C$_{6}$H$_{4}$AgNO$_{2}$ (P2$_{1}$/c) was studied in r²SCAN+rVV10, where its bulk modulus K equals 30 GPa.
Within r2SCAN, intermetallic Cu$_{3}$Ag (P2$_{1}$/m) is found to have a bulk modulus K of 139 GPa.
Within r2SCAN, magnesium monosulfide (P6$_{3}$mc) is found to have a bulk modulus K of 60 GPa. In the lab, MgS (Fm-3m) shows a bulk modulus of 78.9 GPa (powder, high-pressure equation of state).
Within r2SCAN, Ta4Mo3Fe (Pmmm) is found to have a bulk modulus K of 227 GPa.
intermetallic Sc$_{5}$Rh$_{4}$Zn (P4/mmm) was studied in r2SCAN, where its bulk modulus K equals 130 GPa.
intermetallic Y$_{2}$Cu$_{3}$AuGa$_{4}$ (P$\bar{4}$m2) was studied in r2SCAN, where its bulk modulus K equals 106 GPa.
Within r2SCAN, intermetallic MgHf$_{2}$Co$_{3}$ (P4/mmm) is found to have a bulk modulus K of 112 GPa.
Within r²SCAN+U, NH$_{4}$FeBP$_{2}$O$_{8}$(OH) (P2$_{1}$/c) is found to have a bulk modulus K of 45 GPa.
Within r2SCAN, intermetallic Zr$_{3}$Mn$_{2}$In$_{3}$ (P$\bar{6}$2m) is found to have a bulk modulus K of 92 GPa.
Within r2SCAN, Zr5Ge3O (P63/mcm) is found to have a bulk modulus K of 152 GPa.
scandium gallium germanide (ScGaGe$_{2}$) (P4/mmm) was studied in r2SCAN, where its bulk modulus K equals 85 GPa.
intermetallic Ba$_{3}$InSn$_{8}$ (P3m1) was studied in r2SCAN, where its bulk modulus K equals 23 GPa.
intermetallic Nb$_{2}$Mn$_{3}$Rh (P6$_{3}$/mmc) was studied in r2SCAN, where its bulk modulus K equals 150 GPa.
Within r2SCAN, HfZrCTe (P63mc) is found to have a bulk modulus K of 146 GPa.
Within r2SCAN, palladium telluride (Pd$_{13}$Te$_{2}$) (P$\bar{1}$) is found to have a bulk modulus K of 159 GPa.
SrIn2Ga2 (I4/mmm) was studied in r2SCAN, where its bulk modulus K equals 50 GPa.
intermetallic TaRhCu$_{4}$ (F$\bar{4}$3m) was studied in r2SCAN, where its bulk modulus K equals 216 GPa.
intermetallic SrYGa (Cmcm) was studied in r2SCAN, where its bulk modulus K equals 28 GPa.
Within r2SCAN, tungstic oxide (P2$_{1}$2$_{1}$2$_{1}$) is found to have a bulk modulus K of 43 GPa. Experiment gives WO3 (P21/c) a bulk modulus of 27 GPa.
Within r2SCAN, dititanium trisulfide (P$\bar{3}$1c) is found to have a bulk modulus K of 85 GPa.
palladium selenide (Pd$_{5}$Se$_{2}$) (C2/c) was studied in r2SCAN, where its bulk modulus K equals 128 GPa.
Within r2SCAN, lanthanum zinc silicide (LaZn$_{3}$Si$_{2}$) (C2/m) is found to have a bulk modulus K of 78 GPa.
intermetallic TaRhPtZn (I$\bar{4}$m2) was studied in r2SCAN, where its bulk modulus K equals 242 GPa.
Within r²SCAN+rVV10, Bi2Ge2S5 (P-3m1) is found to have a bulk modulus K of 42 GPa.